| Crystal | Space group | System | Theory | Remark | Heat of formation [eV atom⁻¹] | lab value |
|---|---|---|---|---|---|---|
| Al2GeSiO7 | Cm, #8 | - | PW91 | doubtful: it includes the strain energy of another functional's geometry | -2.52 | - |
| B2 ZrRu | - | - | RPBE | - | -0.65 | formation enthalpy = -137 kJ/mol (calorimetry) |
| Ge2BiSb3Se8 | C222, #21 | - | PBE | doubtful: it includes the strain energy of another functional's geometry | -0.16 | - |
| CsCl-type PdTi | - | - | PBE | - | -0.47 | - |
| Co2FeAl | Fm-3m | - | r2SCAN+rVV10 | doubtful: it includes the strain energy of another functional's geometry | -0.42 | Co2FeAl (alloy, Pm-3m): formation enthalpy = -90 kJ/mol, or -0.2332 eV/atom (298 K, high-temperature direct synthesis calorimetry) |
| ordered W0.25Mo0.75O3 | Pm, #6 | - | PBE | doubtful: it includes the strain energy of another functional's geometry | -1.94 | - |
| δ-titanium nitride | - | - | TPSS | - | -1.80 | formation enthalpy = -336.6 kJ/mol (face-centred cubic, 298 K) |
| ordered Sc0.5Al0.5BN2 | P1, #1 | P1 configuration, 56% heteroatomic pairs | MACE-MPA-0 (machine-learned potential) | doubtful: the cells may differ in a second way, such as a distortion that only some of them made, so their differences needn't come from the stated change | -1.31 | - |
| SbGa3O6 | R3, #146 | - | PBEsol | - | -1.68 | - |
| ordered Ge0.5Si2.5N4 | Pm, #6 | - | r2SCAN | doubtful: it includes the strain energy of another functional's geometry | -1.08 | - |
| KLaTi2O6 | I-42m, #121 | - | r2SCAN | - | -3.36 | - |
| ordered Sr0.5Ca0.5TiO3 | P4/mmm, #123 | - | PBEsol | - | -3.25 | - |